| formula | symmetry | system | lab value | method | remark | result |
|---|---|---|---|---|---|---|
| tetragonal SiV2MoO10 | P-4 | nanosheet, number of layers: 1 | - | PET-MAD-S 1.6+D3(BJ) (machine-learned potential) | - | cleavage energy 0.57 J/m2 |
| ZrSnTe4 | P2/m | - | - | r2SCAN+rVV10 | - | density of states within about 0.2 eV of the Fermi energy 0.379 states/eV per atom |
| monoclinic ordered Zr0.5Ti0.5N | C2/m | - | - | GGA-PBE | - | density of states within about 0.4 eV of the Fermi energy 0.396 states/eV per atom |
| FeB-type titanium monosilicide | Pnma | (100) face, 9.8 Å thick film | - | SevenNet-l3i5 (machine-learned potential) | - | γ_surf 2.38 J/m2 |
| trigonal ordered ZnS0.75Se0.25 | P3m1 | (11-20) face, 7.7 Å thick film | - | GGA-PBEsol | - | γ_surf 0.44 J/m2 |
| cubic niobium monocarbide | - | - | formation enthalpy = -138.1 kJ/mol (cubic, 298 K) | GGA-PBE | - | formation enthalpy -0.61 eV/atom |
| EuO | Fm-3m | - | volume = 17.01 Å³/atom (diffraction) | SevenNet-l3i5 (machine-learned potential) | - | mean atomic volume 16.4 Å^3/atom |
| NaCl-type tin monoselenide | - | - | volume = 27.27 Å³/atom (diffraction) | GGA-PBE | - | mean atomic volume 28.2 Å^3/atom |
| trigonal CdSiCS | P3m1 | - | - | AM05 | doubtful: it includes the strain energy of another functional's geometry | formation enthalpy 0.08 eV/atom |
| monoclinic LiAgNb2N3F3 | C2 | - | - | SevenNet-0 (machine-learned potential) | - | mean atomic volume 13.8 Å^3/atom |
| cubic ordered NaBr0.25Cl0.75 | Pm-3m | - | - | GGA-PBE | - | calculated maximum gap around the Fermi energy 4.911 eV; calculated gap between the highest occupied and lowest unoccupied levels 4.911 eV |
| orthorhombic YScTa2Ga4As4 | C222 | neutral Ta vacancy defect (Vac_Ta), pure-element reservoirs, 24-atom supercell | - | PET-MAD-S 1.6 (machine-learned potential) | - | formation energy E_f 2.06 eV |